Calculations on a (11-20)-oriented YScAlN3 surface (space group P3m1) (6.4 Å thick) with hybrid DFT (HSE06) yield an E_vac − E_CBM of 1.7 eV. With r2SCAN+rVV10, we obtain for a free-standing 2D crystal of BN (space group P-6m2) (1L) an E_vac − E_CBM of 0.9 eV. In experiments on BN (cubic, F-43m), the electron affinity is -0.3 eV. With DFT-PBEsol, we obtain for a (100)-oriented CsCNO surface (space group Pnma) (7.8 Å thick) an E_vac − E_CBM of 1.3 eV. Calculations on a free-standing 2D crystal of MoSTe (space group P-3m1) (2 monolayers) with optB88-vdW yield an E_vac − E_CBM of 5.2 eV. Calculations on a sheet of Mo4Te3SSe4 with DFT-PBEsol (remark: doubtful) yield an E_vac − E_CBM of 3.6 eV. Calculations on a free-standing 2D crystal of BiSbSeTe2 (space group R3m) (3 monolayers) with DFT (LDA) (remark: doubtful) yield an E_vac − E_CBM of 4.8 eV. With DFT-PBE, we obtain for a (110)-oriented rocksalt PbTe surface (9.1 Å thick) an E_vac − E_CBM of 3.8 eV. Experimentally, PbTe (Fm-3m) has an electron affinity of 4.6 eV (photoemission). With PBE+D4, we obtain for a sheet of GaS (space group R-3m) (1 layer) an E_vac − E_CBM of 3.7 eV. Calculations on a free-standing 2D crystal of 3R-MoS2 (space group R3m) (1L) with hybrid DFT (HSE06) yield an E_vac − E_CBM of 3.9 eV. In the lab, MoS2 (P63/mmc) shows an electron affinity of 4 eV. Calculations on a free-standing 2D crystal of Ga3SeS2 (space group C2/m) (2 monolayers) with vdW-DF-cx yield an E_vac − E_CBM of 3.8 eV. With DFT-PBEsol, we obtain for a (110)-oriented Cs2NaFeF6 surface (space group Fm-3m) (9.2 Å thick) an E_vac − E_CBM of 4.8 eV. With HSE06@PBE, we obtain for the (110) surface of ZnO (space group F-43m) (8.2 Å film) an E_vac − E_CBM of 4.7 eV. In the lab, ZnO (P63mc) shows an electron affinity of 4.3 eV (n-type). Calculations on a (010)-oriented CsO surface (space group Immm) (9.5 Å thick) with HSE06@PBE yield an E_vac − E_CBM of 1.0 eV. Calculations on a free-standing 2D crystal of WSeS with hybrid DFT (HSE06) (remark: doubtful) yield an E_vac − E_CBM of 3.1 eV. Calculations on a (110)-oriented zincblende AlAs surface (18.2 Å thick) with DFT-PBE yield an E_vac − E_CBM of 4.3 eV. Experimentally, AlAs (F-43m) has an electron affinity of 3.5 eV (approximate value). Calculations on a (10-10)-oriented alpha-GaN surface (8.3 Å thick) with DFT (r2SCAN) yield an E_vac − E_CBM of 3.9 eV. Measurements on it find an electron affinity of 4.06 eV ((10-10) face, scanning tunnelling spectroscopy in vacuum). With DFT (LDA), we obtain for neutral antisite germanium on the tin sublattice (Ge_Sn) (next to 3 S and 3 Se) in a sheet of Sn2GeS2Se4 (27-atom host supercell) (remark: doubtful) an E_vac − E_CBM of 5.7 eV. Calculations on a (11-20)-oriented Pb3S2Se surface (space group P-3m1) (8.4 Å thick) with DFT (LDA) yield an E_vac − E_CBM of 3.7 eV. With DFT-PBE, we obtain for a (010)-oriented slab of CsRbAu2Se2 (thickness t ≈ 11 Å (ordered-cell indices), Na substitution at the outermost Rb sites) an E_vac − E_CBM of 2.8 eV. With DFT-PBE, we obtain for a free-standing 2D crystal of W12PS11Se12 (remark: doubtful) an E_vac − E_CBM of 4.9 eV. With revPBE+D3(BJ), we obtain for the (100) surface of SiSn (space group Imm2) (6.3 Å film, hydrogen-capped) an E_vac − E_CBM of 3.1 eV. Calculations on a free-standing 2D crystal of PdSeO3 (space group P2_1/m) (1L) with rev-vdW-DF2 yield an E_vac − E_CBM of 4.3 eV. Calculations on the (001) surface of Ge (space group P43212) (7.0 Å film, hydrogen-capped) with DFT (LDA) yield an E_vac − E_CBM of 3.3 eV. With r2SCAN+D3(BJ), we obtain for a sheet of SiP2 (space group Pbam) (3 layers) an E_vac − E_CBM of 4.2 eV. With hybrid DFT (HSE06), we obtain for a sheet of PbGeS2 an E_vac − E_CBM of 2.6 eV. With DFT-PBE, we obtain for a (001)-oriented theta-Al2O3 surface (22.0 Å thick) an E_vac − E_CBM of 3.7 eV. When Al2O3 (amorphous) is measured, the electron affinity is 3 eV. Calculations on a (010)-oriented Ga2AlN3 surface (space group Imm2) (4.7 Å thick) with DFT-PBEsol yield an E_vac − E_CBM of 4.1 eV. With optB88-vdW, we obtain for a free-standing 2D crystal of Mo2Se2TeS an E_vac − E_CBM of 5.0 eV. With DFT-PBEsol, we obtain for a (100)-oriented KAg2SbTe4 surface (space group I-42m) (14.6 Å thick) an E_vac − E_CBM of 3.7 eV. Calculations on a (11-20)-oriented ZnSiN2 surface (space group R-3m) (8.5 Å thick) with RPBE yield an E_vac − E_CBM of 3.3 eV. With HSEsol, we obtain for a (110)-oriented chalcopyrite CuTlSe2 surface (4.1 Å thick) an E_vac − E_CBM of 4.5 eV. Calculations on the (11-20) surface of Ga3Al2P5 (space group R3m) (5.8 Å film) with r2SCAN+D3(BJ) yield an E_vac − E_CBM of 5.0 eV.